DFT results

NbPO5 (P4/nmm) / r2SCAN / shear modulus (Hill average): 60.93 GPa / Young's modulus (Hill average): 154.4 GPa / elastic constant C11: 316.8 GPa / elastic constant C12: 68.06 GPa / elastic constant C13: 56.63 GPa / elastic constant C33: 114.5 GPa
CdIn(010) surface (Cmmm), 11.8 Å film / PBEsol (remark: doubtful) / density of states at the Fermi level: 0.494 states/eV per atom
MoPI (P63mc), freestanding sheet, 4 layers / rev-vdW-DF2 / density of states within about 0.2 eV of the Fermi level: 0.376 states/eV per atom
Mg3ZnSe4 (Pm-3m) / SevenNet-l3i5 (machine-learned potential) / volume: 20.6 Å³ per atom
Sc2CO (R-3m), neutral missing C atom, 28-atom cell, from the pure elements / r2SCAN / formation energy: 1.57 eV
Mg3P2(11-20) surface (P-3m1), 8.3 Å film / HSEsol / computed band gap: 1.57 eV; vs experiment: bulk Mg3P2 (Ia-3): band gap 1.6 eV (approximate value)
scheelite-type PbMoO4(001) surface, 9.2 Å film / PBE / surface energy: 0.24 J/m²
PdAsBr (P212121) / PBE / volume: 22.9 Å³ per atom
PdPt3Se4S4 (P-1) / HSEsol / computed band gap: 1.44 eV
La2AgCuSi2 (P-6m2), Ag-site In, 1 in 4 / PBE+D3 (remark: doubtful: it includes the strain energy of another functional's geometry) / substitution energy: -0.24 eV
Al3GaAs2Sb2 (Pmm2) / PBEsol / formation energy: -0.22 eV per atom
CoS2 (Pa-3) / MACE-MPA-0 (machine-learned potential) / volume: 13.5 Å³ per atom; vs experiment: volume 14.16 Å³/atom (295 K, diffraction)
TaSnS2 (P63/mmc) / r²SCAN+SOC (remark: doubtful) / density of states within about 0.4 eV of the Fermi level: 0.243 states/eV per atom
Rb2PtS2(100) surface (Immm), 7.4 Å film / PBE / surface energy: 0.80 J/m²
Ta4VC5 (R-3m) / PBEsol / density of states within about 0.4 eV of the Fermi level: 0.384 states/eV per atom
Si6GeC3Sn2 (Cm) / PBE (remark: doubtful) / density of states within about 0.4 eV of the Fermi level: 0.108 states/eV per atom